Computed values

rutile germania (No. 136), neutral missing oxygen atom (V_O), 24-atom cell | PBE0@PBE | computed largest spacing between adjacent energy levels near the Fermi level: 3.002 eV | computed ε(lowest unoccupied) − ε(highest occupied): 3.002 eV [observed: undoped GeO2 (rutile, P42/mnm): band gap = 4.68 eV]
ordered W₀.₅Mo₀.₅SSe (No. 6) | HSE06@PBE | computed largest spacing between adjacent energy levels near the Fermi level: 1.283 eV | computed ε(lowest unoccupied) − ε(highest occupied): 1.283 eV [observed: W0.5Mo0.5SSe (alloy, P63/mmc): optical gap = 1.74 eV (nanostructure, UV-Vis absorbance)]
SnSi₂Ge₃ (No. 8) | DFT-r2SCAN | computed largest spacing between adjacent energy levels near the Fermi level: 0.426 eV | computed ε(lowest unoccupied) − ε(highest occupied): 0.426 eV
ordered Sn₀.₁₂₅Ge₀.₁₂₅Si₀.₇₅ (No. 111), neutral silicon-on-germanium antisite (Si_Ge), 32-atom cell | revPBE | computed largest spacing between adjacent energy levels near the Fermi level: 0.271 eV | computed ε(lowest unoccupied) − ε(highest occupied): 0.271 eV